DFT results

* potassium monophosphide (KP) (No. 19): r2SCAN+rVV10 volume per atom 27.2 Å3/atom; vs experiment: volume 27.59 Å³/atom (diffraction)
* Ag1 As2 Cu1 Sr2 (No. 187): r2SCAN volume per atom 23.7 Å3/atom